First-principles data

When delafossite LaCuO2 is calculated with PBE, the E_f is -2.31 eV atom⁻¹.
We ran LDA on FeB-type YNi [Pnma] and found that its E_f is -0.45 eV atom⁻¹.
We ran HSE06+D3 on RbSb [P212121] and found that its E_f is -0.49 eV atom⁻¹. In experiments on it, the formation enthalpy is -100 kJ/mol (298.15 K, National Bureau of Standards selected value).
When Pb4V2O4(Se2O5)(SeO3)4 [Fdd2] is calculated with r2SCAN+rVV10, the E_f is -1.40 eV atom⁻¹.
We ran PBE+D3 on wolframite indium tantalate [P2/c, No. 13] and found that its E_f is -2.38 eV atom⁻¹.
We ran vdW-DF2 on orthorhombic CrSb2 (chromium diantimonide) [Pnnm, No. 58] and found that its E_f is 0.15 eV atom⁻¹.
When double perovskite cesium sodium iron chloride [Fm-3m, No. 225] is calculated with BEEF-vdW, the E_f is -1.68 eV atom⁻¹.
We ran BEEF-vdW on B27-titanium monoboride and found that its E_f is -0.84 eV atom⁻¹. Experiment gives it a formation enthalpy of -160 kJ/mol (298 K).
We ran r2SCANh on monoclinic H2 Mg7 O16 Si4 [C2, No. 5] and found that its E_f is -2.86 eV atom⁻¹.
We ran r2SCAN on orthorhombic germanium disulfide and found that its E_f is -0.40 eV atom⁻¹. Experimentally, GeS2 (phase not stated) has a formation enthalpy of -0.4332 eV/atom (298 K).
When ZrI3 [Pmmn] is calculated with PET-MAD (a learned potential that was trained on r2SCAN), at its own relaxed structure and not DFT's, the E_f is -1.12 eV atom⁻¹. When ZrI3 (phase not stated) is measured, the formation enthalpy is -397.48 kJ/mol (298 K).
When demicheleite-(Br) (bismuth sulfobromide) is calculated with r2SCAN+D4, the E_f is -0.65 eV atom⁻¹. As measured, it has a formation enthalpy of -168 kJ/mol (give or take 0.02, at 298 K, from decomposition pressures).
We ran LAK on cubic NaClO3 (sodium chlorate) [P213, No. 198] and found that its E_f is -0.77 eV atom⁻¹. In the lab, it shows a formation enthalpy of -366 kJ/mol (298 K).
When rhombohedral TlBiTe2 (thallium bismuth telluride) [R-3m, No. 166] is calculated with OFR2, the E_f is -0.33 eV atom⁻¹.
When B2 rhodium aluminide [Pm-3m, No. 221] is calculated with vdW-DF-cx, the E_f is -1.07 eV atom⁻¹. In the lab, RhAl (Pm-3m) shows a formation enthalpy of -212.7 kJ/mol, or -1.102 eV/atom (powder, direct synthesis calorimetry).
When orthorhombic CrC6O6 (chromium hexacarbonyl) [Pnma, No. 62] is calculated with PBEsol, the E_f is -0.74 eV atom⁻¹.
When Na2ZnGe2S6 [Cc] is calculated with B3LYP (remark: it relaxed far from the starting structure), the E_f is -0.85 eV atom⁻¹.
We ran r2SCAN0 on kesterite CZTS and found that its E_f is -0.67 eV atom⁻¹. As measured, it has a formation enthalpy of -467.6 kJ/mol.
When CaCl2-type calcium bromide is calculated with AM05, the E_f is -2.00 eV atom⁻¹. As measured, CaBr2 (Pnnm) has a formation enthalpy of -682.8 kJ/mol.
We ran vdW-DF2 on tetragonal Au1 Hf1 [P4/nmm, No. 129] and found that its E_f is -0.51 eV atom⁻¹.
We ran RPA on Nb5Si3 [I4/mcm] (on the r2SCAN structure) and found that its E_f is -0.69 eV atom⁻¹. Experimentally, it has a formation enthalpy of -486 kJ/mol (298 K).
When cubic barium titanate [Pm-3m, No. 221] is calculated with PBE+D3, the E_f is -3.19 eV atom⁻¹. When BaTiO3 (α) is measured, the formation enthalpy is -1651.8 kJ/mol (298 K).
When rock-salt LaTe [Fm-3m] is calculated with AM05, the E_f is -1.58 eV atom⁻¹. Experiment gives it a formation enthalpy of -279.2 kJ/mol, or -1.447 eV/atom (298 K, Knudsen effusion mass spectrometry).
We ran revPBE on CsVO3 [Pbcm] (remark: it relaxed far from the starting structure) and found that its E_f is -2.31 eV atom⁻¹.